DFT results

DFT (r2SCAN) predicts that tetragonal ZnCaSiGeN₄ (I4̄) (-1% (001) biaxial strain) has a strain energy of 0.890 meV atom⁻¹ and an average of the two in-plane principal stresses (tension taken as positive) of -1.238 GPa. DFT (r2SCAN) predicts that triclinic C₁₀H₈Cl₂CuI₂N₂ (P1̄) (+0.5% axial strain in the [100] direction) (remark: doubtful) has a conduction-band effective mass of 3.19 m_e. DFT (PBEsol) gives L10 PtFe a mean atomic volume of 13.4 Å³/atom. When it is measured, the volume is 13.70 Å³/atom (diffraction). DFT (PBEsol) predicts that tetragonal W₄Ti (I4/m) (remark: without LO-TO splitting) has a highest-frequency Γ mode without LO–TO splitting of 296 1/cm. r²SCAN+D3(BJ) gives monoclinic Pt₂SnO₆ (C2/m) (remark: doubtful) a conduction-band effective mass of 0.97 m_e. hybrid DFT (HSE06) gives orthorhombic Al₃Mn₃SiGe₂ (Fmm2) a lattice constant a of 4.308 Å, a cell length b of 12.93 Å, a unit-cell edge length c of 7.960 Å, a D_calc of 6.278 g cm⁻³ and a mean nearest-neighbour distance of 2.452 Å. r²SCAN+D3(BJ) predicts that tetragonal ordered ZnS₀.₅Se₀.₅ (P4̄m2) (remark: doubtful: it includes the strain energy of another functional's geometry) has a structural energy difference relative to the Cm form of -4.28 meV atom⁻¹. DFT (PBEsol) predicts that rhombohedral Ta₂TiNb₂C₅ (R3m) (remark: doubtful) has a density of states N(E) averaged over approximately EF ± 0.2 eV of 0.307 states/eV per atom.